[optB88-vdW] CaMgSb (I4/mmm), -3% uniaxial strain along [001]: electronic DOS in a window of about ±0.2 eV centered on the Fermi energy = 0.231 states/eV per atom
[optPBE-vdW] PbHg2SnS4 (Pmmm): ΔE_f = -0.3 eV/atom
[r²SCAN] CdAl₅Fe (Ama2, orthorhombic): electronic DOS in a window of about ±0.4 eV centered on the Fermi energy = 0.313 states/eV per atom
[r²SCAN] InNiSc₂O₆ (R3, rhombohedral): total magnetic moment per atom = 0.1 μ_B/atom
[r²SCAN] NiCoZr₄ (I422, tetragonal): atomic volume = 18 Å3/atom
[r2SCAN+D3(BJ)] Zr₂Hf₂S₅Te₃ (Pm, monoclinic), -3.6% strain applied along the [001] axis: atomic volume = 25 Å3/atom
[PBEsol] Au₄W (I4/m, tetragonal): atomic volume = 17 Å3/atom
[r²SCAN] Ni₇Ti₂ (Fmmm, orthorhombic): electronic DOS in a window of about ±0.2 eV centered on the Fermi energy = 0.938 states/eV per atom
[r²SCAN] Ag2MgSiO4 (I-4), at 8 GPa (remark: doubtful): m_h* (harmonic average over directions) = 2.506 m0
[SCAN+rVV10] Fe₂Ca₂N₃ (C2/m, monoclinic): electronic DOS in a window of about ±0.2 eV centered on the Fermi energy = 0.667 states/eV per atom
[DD-RSH-CAM] ZnNa₂SiSe₄ (I4̄, tetragonal), pressurized to 2 GPa: theoretical minimum direct band gap = 3.673 eV
[optB86b-vdW] Y2Co5P2 (P4/mmm): theoretical band-gap energy = 0.0 eV
[rVV10] C4HN5 (P21/c), +1.5% uniaxial strain along [100], other dimensions held: m_h* (harmonic average over directions) = 5.956 m0
[PBEsol] Al₂NiIr₂FeHf₂ (P4̄m2, tetragonal): C13 = 187.8 GPa, C33 = 248.3 GPa, C44 = 103.0 GPa, isotropic Poisson ratio (VRH) = 0.352, longitudinal wave speed c_L in a polycrystal = 4.806 km/s, polycrystalline shear wave velocity = 2.296 km/s
[B3PW91] RuIn3 (P42/mnm): theoretical band-gap energy = 1.0 eV
[PET-OMAD-S (machine-learned potential)] Al₂Ti₄CN (P3̄1m, trigonal): atomic volume = 13 Å3/atom
[r²SCAN] In₄NAs₃ (Pmm2, orthorhombic), ε_biax = +0.75% in the (001) plane: atomic volume = 25 Å3/atom
[LDA] CoMgK₂H₆ (P3̄m1, trigonal): electronic DOS in a window of about ±0.2 eV centered on the Fermi energy = 0.296 states/eV per atom
[PBEsol] Na₂CsP (R3̄m, rhombohedral): bulk modulus B = 14 GPa
[DD-r2SCANH] PtAgKF₆ (P312, trigonal): theoretical band-gap energy = 6.4 eV
[BLYP] barium iron tantalate (Ba₂FeTaO₆) (P4/mmm, tetragonal) (remark: not the ground state): atomic volume = 14 Å3/atom
[MACE-MPA-0 (machine-learned potential)] M'-yttrium orthotantalate (P2/c, monoclinic): ΔE_f = -3.4 eV/atom; vs measured: formation enthalpy = -2067 kJ/mol (M' monoclinic, powder, 298 K, oxide melt solution calorimetry with literature oxide enthalpies)
[PBEsol] tetragonal dimolybdenum boride, ε_biax = +3% in the (100) plane: electronic DOS in a window of about ±0.2 eV centered on the Fermi energy = 0.679 states/eV per atom, energy relative to the unstrained structure = 34.76 meV/atom, half-trace of the in-plane stress tensor (compression negative) = 15.04 GPa
[PBEsol] Ca₂Cs₂PAs (P4mm, tetragonal): atomic volume = 35 Å3/atom
[revTPSS] PtPd₂Sc₃Li₃Si₃ (Imm2, orthorhombic): theoretical minimum direct band gap = 0.864 eV
[HISS] MnZn₂PN₄ (Amm2, orthorhombic): atomic volume = 11 Å3/atom
[HSE06] GaScRbF₇ (Amm2, orthorhombic), -1.2% strain applied along the [001] axis: longest center-to-vertex distance in the Rb coordination polyhedron = 3.221 Å, average Poisson strain = 0.255 %
[WC] AlGaPSb (Pmc2₁, orthorhombic): atomic volume = 24 Å3/atom
[DD-RSH-CAM] AgLuO₂ (P6₃/mmc, hexagonal): theoretical band-gap energy = 4.3 eV
[MS0] Rh₃V₂ (I4/mmm, tetragonal): electronic DOS in a window of about ±0.2 eV centered on the Fermi energy = 1.151 states/eV per atom
[PBEsol] NbHfF₆ (I4/mmm, tetragonal): electronic DOS in a window of about ±0.4 eV centered on the Fermi energy = 0.852 states/eV per atom
[r2SCAN+D3(BJ)] V₃Se₄Te₂ (P6̄m2, hexagonal): density = 5.886 g/cm^3, mean nearest-neighbor separation = 2.565 Å, cell length a = 3.415 Å, unit-cell parameter c = 20.22 Å, avg. NN distance at the V site (6 neighbors) = 2.565 Å